Calculated properties

Hf3Si2 (P4/mbm), (101) surface, 9.6 Å film / DFT (PBEsol) / E$_{vac}$ − E$_F$: 3.76 eV
Ba1 La1 Mn2 S5 (P4/mmm, no. 123), I-for-S substitution (I$_\text{S}$) (site 2 of 2), 1 out of 20 / DFT (PBEsol) (remark: not the ground state; doubtful) / density of states N(E) averaged over approximately E$_F$ ± 0.4 eV: 0.338 states/eV per atom
Ag6 Mg1 Y1 (C2/m, no. 12), neutral vacant Y site (Va$_\text{Y}$), 32 atoms per supercell, pure elements as reference / DFT (PBEsol) / formation energy E$_f$: 2.45 eV
As3 Ca6 O2 (Fmmm, no. 69), Ge-for-As substitution (Ge$_\text{As}$) (8-fold site), 1 out of 9 / PET-OMat-S (machine-learned potential) / substitution energy E$_{sub}$: 2.04 eV
Ag8SbAs2 (C2/m) / HSE06 hybrid DFT / theoretical electronic band gap: 0.00 eV
La3 N6 W2 (I4/mmm, no. 139), neutral vacant La site (Va$_\text{La}$) (9-fold site), 33 atoms per supercell, pure elements as reference / MACE-MPA-0 (machine-learned potential) / formation energy E$_f$: 3.03 eV
Al3 N7 Sc4 (C2/m, no. 12), neutral vacant Al site (Va$_\text{Al}$) (site 2 of 2), 42 atoms/cell / r²SCAN+rVV10 (remark: doubtful: the moment doesn't fit the electron count, so bands are partly filled on this k-mesh) / net magnetic moment of the simulation cell (spin only): 1.468 μB / maximum site-projected spin moment: 0.247 μB
Al2 Co3 Mo1 (P4/mmm, no. 123), (101) facet, t$_{film}$ = 10.5 Å / BLYP / density of states N(E) averaged over approximately E$_F$ ± 0.2 eV: 0.777 states/eV per atom
C40 TaGe$_2$, Ni-for-Ge substitution (Ni$_\text{Ge}$) (site 2 of 2), 16.7% Ni doping / r2SCAN meta-GGA / a-axis length: 4.905 Å / lattice constant c: 6.802 Å / mean dopant-site bond length (CN = 10): 2.744 Å / atomic volume change ΔΩ/Ω$_0$: -2.430 %
Cu1 Ni1 Sn2 (P$\bar{3}$m1, no. 164), In-for-Sn substitution (In$_\text{Sn}$), 1 out of 18 / DFT (PBEsol) / substitution energy E$_{sub}$: 0.29 eV
Cu1 Nb3 Ru4 (I4/mmm, no. 139), (100) facet, t$_{film}$ = 11.0 Å / HISS (remark: doubtful: it includes the strain energy of another functional's geometry) / surface energy γ: 2.93 J/m²
Au1 Ni1 Pd1 Ti1 (I$\bar{4}$m2, no. 119), (100) facet, t$_{film}$ = 9.6 Å / HSE06 hybrid DFT / density of states N(E) averaged over approximately E$_F$ ± 0.2 eV: 0.464 states/eV per atom
La2NiGaSi2 (Imm2) / PET-OMat-S (machine-learned potential) / G$_{Hill}$: 42.42 GPa / Hill Young's modulus E$_H$: 108.6 GPa / ν (Hill average): 0.280 / longitudinal sound velocity v$_l$ (polycrystalline): 4.838 km s⁻¹ / v$_t$ (polycrystal): 2.673 km s⁻¹ / Debye temperature from elastic constants: 318.6 K
Hf1 S4 Se2 Ti1 Zr1 (Cm, no. 8) / r²SCAN+D3(BJ) (remark: doubtful) / m$_e$*: 0.76 m_0
Au1 Ba1 S3 Sc1 (P2$_1$/m, no. 11), (010) facet, t$_{film}$ = 5.9 Å / HISS / theoretical electronic band gap: 2.47 eV
GaSn2As (I-42d) / r²SCAN+SOC / volume per atom: 29.1 Å3/atom
Al2 As8 Ga1 In5 (Pm, no. 6), neutral vacant In site (Va$_\text{In}$) (site 1 of 5), 32 atoms/cell / DFT-LDA / theoretical occupied-unoccupied gap: 0.000 eV
Al3 La1 Sc2 (P4/mmm, no. 123), (110) facet, t$_{film}$ = 4.9 Å / DFT (PBEsol) / density of states N(E) averaged over approximately E$_F$ ± 0.2 eV: 0.770 states/eV per atom
KBaCoH6 (F-43m) / DD-RSH-CAM / theoretical maximum bandgap in the neighbourhood of the Fermi energy: 6.535 eV / theoretical occupied-unoccupied gap: 6.535 eV
As4 Cu3 Mg1 Sr2 (P$\bar{4}$m2, no. 115), neutral vacant Mg site (Va$_\text{Mg}$), 40 atoms per supercell, pure elements as reference / r2SCAN meta-GGA / formation energy E$_f$: 1.82 eV
Ni1 O4 Zn3 (Cmmm, no. 65) / SCAN (remark: not the ground state; doubtful: it includes the strain energy of another functional's geometry) / formation enthalpy: -1.49 eV atom⁻¹
B2 Ge1 La3 Rh9 (P$\bar{3}$m1, no. 164) / MACE-MPA-0 (machine-learned potential) / formation enthalpy: -0.67 eV atom⁻¹
Pd1 Sb4 Si2 Ti8 (C2, no. 5), neutral O interstitial defect (O$_\text{i}$), 30 atoms/cell / r²SCAN+D3(BJ)-ATM / density of states N(E) averaged over approximately E$_F$ ± 0.4 eV: 0.708 states/eV per atom
post-perovskite MgGeO$_3$ (Cmcm, no. 63), Mo-for-Mg substitution (Mo$_\text{Mg}$), 1 out of 6 / HSE06 hybrid DFT (remark: doubtful: the moment doesn't fit the electron count, so bands are partly filled on this k-mesh) / theoretical maximum bandgap in the neighbourhood of the Fermi energy: 2.807 eV / theoretical occupied-unoccupied gap: 0.000 eV / net magnetic moment of the simulation cell (spin only): 2.25 μB / maximum site-projected spin moment: 1.921 μB; vs experiment: undoped MgGeO3 (Pbca): optical gap 5.68 eV (polycrystal, 295 K, diffuse reflectance)
GeSi7C7Sn (P3m1) / GFN1-xTB (tight binding) / density of states N(E) averaged over approximately E$_F$ ± 0.4 eV: 0.084 states/eV per atom
Ge3 O11 Pb5 (P3, no. 143), Bi-for-Pb substitution (Bi$_\text{Pb}$) (site 7 of 9), 1 out of 15 / DFT (PBEsol) (remark: doubtful: the moment doesn't fit the electron count, so bands are partly filled on this k-mesh) / net magnetic moment of the simulation cell (spin only): 0.501 μB / maximum site-projected spin moment: 0.006 μB
Au1 Pd3 Sn1 (C2/c, no. 15) / MACE-MPA-0 (machine-learned potential) / bulk modulus K: 131 GPa
Ga1 In1 Zn1 (P$\bar{1}$, no. 2) / SOGGA11 / theoretical electronic band gap: 0.00 eV
Al2 Ga5 In1 P8 (Pm, no. 6), neutral In-on-P antisite (In$_\text{P}$) (site 6 of 8), 32 atoms per supercell, pure elements as reference / TM (remark: doubtful: it includes the strain energy of another functional's geometry) / formation energy E$_f$: 3.55 eV
SnHg3Se4 (I-42m) / rMS-RPBEl (remark: doubtful: the gap is so narrow that the bands may be inverted) / orientationally averaged effective hole mass (harmonic average): 0.748 m_0
Al1 Ge1 P1 Sr2 (P2$_1$/m, no. 11), (010) facet, t$_{film}$ = 16.9 Å / HSE06 hybrid DFT / IP: 3.65 eV
B2 Ca1 Pd1 Pt6 Sr2 (C2/m, no. 12), Al-for-Pt substitution (Al$_\text{Pt}$), 1 out of 18 / r2SCAN meta-GGA / a-axis length: 9.631 Å / lattice constant b: 5.532 Å / lattice constant c: 8.399 Å / mean dopant-site bond length (CN = 2): 2.393 Å / atomic volume change ΔΩ/Ω$_0$: 0.300 %